Computed values

C₂LiN₃ [Cmcm, #63] by HSE06+BSE -> binding energy of the lowest Q = 0 exciton 2.071 eV, n_BSE(589 nm) 1.851
CSe₂ [Pa3̄, #205], pressure: 1.5 GPa by G0W0+BSE -> binding energy of the lowest Q = 0 exciton 1.169 eV, E_opt (first bright exciton) 2.873 eV, n_BSE(589 nm) 2.303
As₂F₁₂Zn [P1̄, #2] by HSE06+BSE -> binding energy of the lowest Q = 0 exciton 2.589 eV, E_opt (first bright exciton) 5.136 eV, n_BSE(589 nm) 1.554
C₃H₇PO₂ [P1̄, #2], pressure: 4 GPa by HSE06+BSE -> binding energy of the lowest Q = 0 exciton 2.206 eV, E_opt (first bright exciton) 3.022 eV, n_BSE(589 nm) 1.908
C₅N₄ [R3c, #161] by HSE06+BSE -> binding energy of the lowest Q = 0 exciton 3.297 eV, E_opt (first bright exciton) 5.396 eV, n_BSE(589 nm) 1.665
CuLaS₂ [P6₃/mmc, #194] by HSE06+BSE (remark: doubtful) -> binding energy of the lowest Q = 0 exciton 0.474 eV, E_opt (first bright exciton) 2.958 eV, absorption edge at α = 10 μm⁻¹ 2.842 eV, R at 589 nm 17.33 %, real part of the complex refractive index at 589 nm 2.426
C₄H₅N₃O₂ [P1, #1], -1% [010] uniaxial strain by HSE06+BSE -> binding energy of the lowest Q = 0 exciton 2.661 eV, E_opt (first bright exciton) 2.267 eV
Cs₃FH₂ [P3̄m1, #164] by G0W0+BSE -> binding energy of the lowest Q = 0 exciton 1.116 eV, E_opt (first bright exciton) 3.917 eV, absorption edge at α = 10 μm⁻¹ 3.752 eV, R at 589 nm 7.272 %, real part of the complex refractive index at 589 nm 1.738
CdF₆Hf [R3̄, #148], cell parameters taken from CoHfF₆ by HSE06+BSE -> binding energy of the lowest Q = 0 exciton 2.227 eV, E_opt (first bright exciton) 6.973 eV, n_BSE(589 nm) 1.564
C₃H₉ClSi [P2₁/m, #11], [001], [010] shear strain component = +3.6% by HSE06+BSE -> binding energy of the lowest Q = 0 exciton 1.544 eV, E_opt (first bright exciton) 6.093 eV, n_BSE(589 nm) 1.668
C₂H₃CuClN [P2₁/m, #11] by HSE06+BSE -> binding energy of the lowest Q = 0 exciton 1.636 eV, E_opt (first bright exciton) 2.454 eV, absorption edge at α = 10 μm⁻¹ 2.786 eV
CaCl₄Ge [C2/m, #12], cell parameters taken from CaSnCl₄ by HSE06+BSE -> binding energy of the lowest Q = 0 exciton 0.570 eV, E_opt (first bright exciton) 3.497 eV, n_BSE(589 nm) 2.162
C₂KO₆Sc [R3̄, #148] by HSE06+BSE -> binding energy of the lowest Q = 0 exciton 1.933 eV, E_opt (first bright exciton) 4.656 eV, absorption edge at α = 10 μm⁻¹ 4.613 eV, R at 589 nm 7.777 %, real part of the complex refractive index at 589 nm 1.773
GeHfO₄ [I4₁/a, #88] by HSE06+BSE -> binding energy of the lowest Q = 0 exciton 0.446 eV, E_opt (first bright exciton) 5.930 eV, n_BSE(589 nm) 2.106
BClH₅N [Cmc2₁, #36] by HSE06+BSE -> binding energy of the lowest Q = 0 exciton 1.724 eV, E_opt (first bright exciton) 5.599 eV, absorption edge at α = 10 μm⁻¹ 6.141 eV, R at 589 nm 7.310 %, real part of the complex refractive index at 589 nm 1.741
Li₂O [Pnma, #62], biaxially strained by +1.5% in the (100) plane by HSE06+BSE -> binding energy of the lowest Q = 0 exciton 1.011 eV, E_opt (first bright exciton) 6.190 eV, n_BSE(589 nm) 1.871; vs experiment: unstrained Li2O (Fm-3m): refractive index 1.644 (at 589 nm, handbook value)
I₂Sr₂Te [P3̄m1, #164] by HSE06+BSE -> binding energy of the lowest Q = 0 exciton 0.580 eV, E_opt (first bright exciton) 3.496 eV, absorption edge at α = 10 μm⁻¹ 3.340 eV, R at 589 nm 16.59 %, real part of the complex refractive index at 589 nm 2.375
Ba3CaGe2O8 [P-3m1] by HSE06+BSE -> binding energy of the lowest Q = 0 exciton 0.816 eV, E_opt (first bright exciton) 5.237 eV, n_BSE(589 nm) 1.913
BiOF [R-3m], +3% shear strain between [1-100] and [0001] by HSE06+BSE -> binding energy of the lowest Q = 0 exciton 0.424 eV, n_BSE(589 nm) 2.341; vs experiment: unstrained BiOF (zavaritskite, P4/nmm): refractive index 2.213 (at 589 nm)
CS2 [P42/mnm], at 1 GPa by HSE06+BSE -> binding energy of the lowest Q = 0 exciton 1.645 eV, E_opt (first bright exciton) 1.996 eV
C₃H₅N₉ [P1̄, #2], biaxially strained by -1.5% in the (001) plane by G0W0+BSE -> binding energy of the lowest Q = 0 exciton 1.536 eV, E_opt (first bright exciton) 5.762 eV, n_BSE(589 nm) 1.655
S [P3₂21, #154] by HSE06+BSE -> binding energy of the lowest Q = 0 exciton 0.766 eV, E_opt (first bright exciton) 2.996 eV, n_BSE(589 nm) 2.605; vs experiment: S (α, orthorhombic, Fddd): refractive index 2.0377 (at 589 nm, orthorhombic)
B2ClBr5 [Pm], at 4 GPa by HSE06+BSE -> binding energy of the lowest Q = 0 exciton 1.594 eV, n_BSE(589 nm) 2.116
FrK₂NbO₄ [I4̄2m, #121], [110], [001] shear strain component = +1.5% by HSE06+BSE -> binding energy of the lowest Q = 0 exciton 0.819 eV, E_opt (first bright exciton) 4.254 eV, n_BSE(589 nm) 1.794